DFT results

When sodium indium gallium hydride (Na2InGaH4) in Amm2, #38 is calculated with HISS, the calculated smallest direct gap is 1.724 eV. We ran M08-HX on Hg4SSeTe2 in P3m1, #156 and found that its calculated smallest direct gap is 1.844 eV. When calcium lanthanum selenide (CaLa2Se4) in Fd-3m, #227 is calculated with MN15, the calculated smallest direct gap is 4.264 eV. We ran r2SCANh on yttrium scandium aluminum nitride (YSc5AlN7) in R3m, #160 (-2% uniaxial strain along [1-100]) and found that its calculated smallest direct gap is 1.890 eV, its energy relative to the unstrained cell is 5.369 meV/atom and its uniaxial stress, positive in tension is -7.687 GPa. In experiments on unstrained GaPO4 (P3121), the band gap is 7.1 eV. We ran DSH on GaPO4 in I-4, #82 (+1% uniaxial strain along [110]) and found that its calculated smallest direct gap is 10.01 eV. We ran HSE06 on beryllium mercury zinc selenide (BeHg2Zn2Se5) in I-4m2, #119 (+1.2% uniaxial strain along [100]) and found that its calculated smallest direct gap is 1.316 eV, its energy relative to the unstrained cell is 0.729 meV/atom and its uniaxial stress, positive in tension is 0.805 GPa. When AgNCO in Cmcm, #63 (+2% biaxial strain in the (100) plane) is calculated with optB88-vdW, the calculated smallest direct gap is 2.047 eV. We ran r2SCAN+D4 on Zn2InGa3O8 in R-3m and found that its calculated smallest direct gap is 2.784 eV. We ran r²SCAN on SrSc2TiO6 in P-3m1 (on the lattice of SrSc2HfO6) and found that its calculated smallest direct gap is 2.229 eV. We ran HISS on Ga7P3As2Sb2 in R3m, #160 (+3.6% shear strain between [11-20] and [0001]) and found that its calculated smallest direct gap is 0.680 eV, its energy relative to the unstrained cell is 4.242 meV/atom and its shear stress is 1.639 GPa. As measured, CdP2 (P43212) has a band gap of 2.02 eV (single crystal, 293 K). We ran HSE06 on cadmium phosphide (CdP2) in Pna21, #33 and found that its calculated smallest direct gap is 2.475 eV. When InAl4P5 in R3m (at 1.5 GPa) is calculated with r2SCAN+D3(BJ), the calculated smallest direct gap is 2.544 eV. When Ge2SeTe in R3m (+3% uniaxial strain along [1-100], other dimensions held) is calculated with HSE06, the calculated smallest direct gap is 1.481 eV. When rubidium beryllium oxide (Rb2BeO2) in I4/mmm, #139 is calculated with r²SCAN, the calculated smallest direct gap is 3.212 eV. Experiment gives SiC (3C, F-43m) a smallest direct gap of 6.0 eV (298 K). When 21R-SiC is calculated with HISS, the calculated smallest direct gap is 4.561 eV. When yttrium gallium aluminum nitride (YGa2AlN4) in I-4, #82 (on the lattice of ScGa2AlN4) is calculated with DD-RSH-CAM, the calculated smallest direct gap is 4.652 eV.